Calculated properties

| Formula | Symmetry | System | Method | Remark | Result | experimental value |
|---|---|---|---|---|---|---|
| Bi₃SbSe₃Te₃ | - | ultrathin sheet | RPBE | doubtful | ionization potential 5.3 eV | - |
| RbTl₂Bi | No. 139 | neutral vacancy on the Tl sublattice, 32-atom simulation cell, -0.8% equibiaxial strain parallel to (001) | GGA-PBE | - | density of states within about 0.4 eV of the Fermi level 0.288 states/eV per atom | - |
| SnSi₅Ge₆ | No. 8 | neutral Sn-on-Ge antisite defect (site 5 of 6), relative to the pure elements, supercell of 36 atoms | WC | doubtful: it includes the strain energy of another functional's geometry | defect formation energy 0.4 eV | - |
| ordered Zr₀.₅Ti₀.₅Ge(010) surface | No. 38 | 3.9 Å slab | GGA-PBEsol | - | work function 4.0 eV | - |
| Zn5S2Te3 | R3m | - | Stillinger-Weber (force field) | - | bulk modulus 88 GPa | - |
| Ti2GeSi3 | C2 | (100) surface, 6.3 Å film | vdW-DF-cx | doubtful: it includes the strain energy of another functional's geometry | surface energy 2.1 J/m² | - |
| HfSnGe₄Si₂O₁₆ | No. 12 | - | GGA-PBEsol | - | mean electron mass 0.31 electron masses | - |
| ordered BiSbS₁.₅Te₁.₅ | - | Ti at the Sb position (6-fold site) in a sheet, sublattice concentration 1/4 | GGA-PBE | doubtful | net spin moment of the cell 1 μB | - |
| ordered SrHf₀.₅Zr₀.₅O₃ | No. 12 | - | GGA-PBE | - | mean electron mass 0.63 electron masses | - |
| Hf₄NiP(101) surface | No. 124 | 4.0 Å slab | GGA-PBEsol | - | mean distance to the nearest neighbour 2.586 Å; distance between the film's outermost nuclei 2.579 Å; shortest distance between two atoms 2.409 Å | - |
| GeSiSO3 | P1 | - | GGA-PBEsol | - | mean electron mass 0.51 electron masses | - |
| TaWS2Se2 | P-6m2 | Bi substituting for Se, 1 in 8 | r²SCAN+rVV10 | doubtful | density of states within about 0.4 eV of the Fermi level 0.432 states/eV per atom | - |
| HfTa2Si6 | C222 | (001) surface, 6.6 Å film | r2SCAN meta-GGA | - | calculated band gap 0.0 eV | - |
| MgZn₂O₃ | - | slab model of the (010) surface, approximately 15 Å thick, {110} in cubic notation | GGA-PBEsol | - | calculated band gap 1.5 eV | - |
| HfSnTe₄ | No. 74 | Cl at the Te position (next to 2 Hf and 1 Sn), 6.25% Cl-doped | GGA-PBEsol | doubtful: the k-mesh, or the interpolation on it, may be too coarse | density of states within about 0.4 eV of the Fermi level 0.407 states/eV per atom | - |
| Rb2SiBrI5 | I4mm | (100) surface, 15.8 Å film | CHGNet 0.3.0 (machine-learned potential) | - | surface energy 0.0 J/m² | - |
| rock-salt MnO(001) surface | - | 4.3 Å slab | rigid-ion Morse (force field) | not the ground state | surface energy 1.0 J/m² | - |
| GeSi₅(100) surface | No. 119 | slab thickness 7.7 Å, H-passivated | GGA-PBEsol | - | distance between the film's outermost nuclei other than H 5.797 Å; shortest distance between two atoms other than H 2.344 Å | - |
| PtPdNi₂SiGe₃ | No. 6 | - | PET-OMat-S (machine-learned potential) | - | volume 15 Å³ per atom | - |
| CuNi₃ | - | slab model of the (111) surface, thickness ≈ 8 Å | r2SCAN meta-GGA | doubtful | work function 5.0 eV | - |
| ZrCu₅ | No. 216 | - | GGA-PBEsol | - | density of states within about 0.4 eV of the Fermi level 0.464 states/eV per atom | - |
| Chevrel-phase Mo₆SnS₈ | - | Cl at the S position (3-fold site), sublattice concentration 1/16 | DFT-LDA | doubtful: it includes the strain energy of another functional's geometry | substitution energy -0.3 eV | - |
| In2AlAs2Sb | Imm2 | neutral Al vacancy, 30-atom cell | GGA-PBE | doubtful: the moment doesn't fit the electron count, so bands are partly filled on this k-mesh | net spin moment of the cell 1.153 μB; largest spin moment on one atom 0.113 μB | - |
| Sc₂Pt₃Si₂(010) surface | No. 55 | 4.4 Å slab | GGA-PBE | - | density of states within about 0.2 eV of the Fermi level 0.627 states/eV per atom | - |
| NaLiVBiO₆ | No. 146 | - | revPBE | doubtful | mean electron mass 0.76 electron masses | - |
| ordered TiMo₀.₅W₀.₅Ge₂Si₂ | No. 5 | - | DFT-LDA | - | density of states within about 0.4 eV of the Fermi level 0.384 states/eV per atom | - |
| δ-MoN | P63mc | B substituting for N (site 2 of 2), 1 in 16 | GGA-PBE | - | density of states within about 0.4 eV of the Fermi level 0.461 states/eV per atom | - |
| RhCuAl₂ | No. 123 | neutral Rh-on-Cu antisite defect, 32-site supercell | GGA-PBE | - | density of states within about 0.4 eV of the Fermi level 0.341 states/eV per atom | - |
| Rb4HCl3 | P4/mmm | (110) surface, 6.5 Å film | GGA-PBEsol | - | electron affinity 0.9 eV | - |
| Ni₈Al₄Bi₃Sb | No. 8 | - | optB88-vdW | - | energy of formation -0.2 eV per atom | - |
| B3 AlSb | - | - | GGA-PBEsol | - | volume 29 Å³ per atom | volume = 28.86 Å³/atom (diffraction) |
| Ba₂HF₃ | No. 160 | S at the F position (site 3 of 3), sublattice concentration 1/12 | GGA-PBEsol | - | net spin moment of the cell 1 μB; largest spin moment on one atom 0.325 μB | - |